Simulation summary

PBEsol+DMFT run on CoCr₂Te₄, (001)-oriented slab, ~12 Å thick, indexed on the ordered crystal's axes, outermost Te replaced by Se finished: calculated band-gap energy = 0.00 eV
PBEsol+SOC run on M'-type GdTaO₄ finished: calculated largest energy gap near the Fermi level = 3.284 eV, calculated energy gap between occupied and unoccupied states = 3.284 eV
rev-vdW-DF2 run on Sc₄Zn [#139], (101) face, 12.7 Å thin film finished: mean density of states in a window of roughly ±0.2 eV centred on E_F = 1.542 states/eV per atom
DFT-HSE06 run on Zr₂O [#164], (112̄0) face, 4.9 Å thin film finished: work function φ = 3.08 eV
DFT-r2SCAN run on In₃Te [#166], (112̄0) face, 8.2 Å thin film finished: work function φ = 4.00 eV
vdW-DF3-opt1 run on Ag₄Cu [#47] (remark: doubtful: it includes the strain energy of another functional's geometry) finished: heat of formation = 0.06 eV/atom
DFT-PBEsol run on TiNb2Ge6 [C222] finished: cell volume per atom = 15.7 Å3/atom
DFT (LDA) run on Sn₂Te₂Se [#166], atomically thin sheet, 2-layer stack finished: calculated band-gap energy = 0.00 eV
rev-vdW-DF2 run on CaHI [#129], atomically thin sheet, 2-layer stack finished: ionization potential = 6.55 eV
DFT-r2SCAN run on LiAs [P21/c] finished: cell volume per atom = 18.0 Å3/atom; vs experiment: volume = 18.01 Å³/atom (diffraction)
DFT-r2SCAN run on K₂P₃ [#69], neutral phosphorus vacancy defect (Vac_P) (4-fold site), P-rich case, periodic cell with 30 atoms finished: E_f = 1.37 eV
PET-OMAD-S (machine-learned potential) run on LiPd₂ [#227], neutral palladium-on-lithium antisite defect (Pd_Li), Li-rich case, periodic cell with 24 atoms finished: E_f = 1.54 eV
N12 run on A15 Mo3Ge [Pm-3n] finished: mean density of states in a window of roughly ±0.4 eV centred on E_F = 0.518 states/eV per atom
HSE03 run on La5PtZn4 [P4/mmm], (110) surface, 10.4 Å film finished: mean density of states in a window of roughly ±0.2 eV centred on E_F = 0.709 states/eV per atom
DFT-PBEsol run on ordered Hf₀.₅Ti₀.₅FeIrGa [#115] finished: mean density of states in a window of roughly ±0.4 eV centred on E_F = 0.327 states/eV per atom
SevenNet-l3i5 (machine-learned potential) run on YPt₂Cu [#123], iron atom occupying a platinum lattice site (Fe_Pt), site fraction 1/16 finished: energy of substitution = 2.16 eV
DFT-PBEsol run on AlTa₂W₅ [#6] finished: bulk modulus B = 261 GPa
DFT-PBEsol run on SrGaAlS4 [P4/nbm], (100) surface, 11.0 Å film finished: E_vac − E_CBM = 3.67 eV
r2SCAN+SOC run on AgPbSeF [#129], (100) face, 12.3 Å thin film (remark: doubtful: it includes the strain energy of another functional's geometry) finished: E_surf = 0.39 J/m^2
DFT (LDA) run on BaZn₃P₃ [#223], indium atom occupying a zinc lattice site (In_Zn), site fraction 1/12 (remark: doubtful: it includes the strain energy of another functional's geometry) finished: energy of substitution = 0.42 eV
DFT-HSE06 run on Y₂MnPt₃Al₄ [#21], thallium atom occupying an aluminum lattice site (Tl_Al) (site 2 of 3), site fraction 1/12 (remark: doubtful: it includes the strain energy of another functional's geometry) finished: energy of substitution = 2.06 eV
rVV10 run on 6R-TaS2 [R3m], Cr substituting for Ta (site 1 of 2), 1 in 8 finished: mean density of states in a window of roughly ±0.4 eV centred on E_F = 0.479 states/eV per atom, degree of spin polarisation around E_F = -5.04 %, total magnetic moment per cell = 2.9 Bohr magnetons, max. atomic spin moment m_s = 2.451 Bohr magnetons
DFT-r2SCAN run on Na₂UO₃ [#12], (010) face, 5.1 Å thin film finished: max. atomic spin moment m_s = 1.191 Bohr magnetons
DFT (LDA) run on GaBNP, germanium atom occupying a gallium lattice site (Ge_Ga) in a sheet, site fraction 1/8 finished: work function φ = 3.95 eV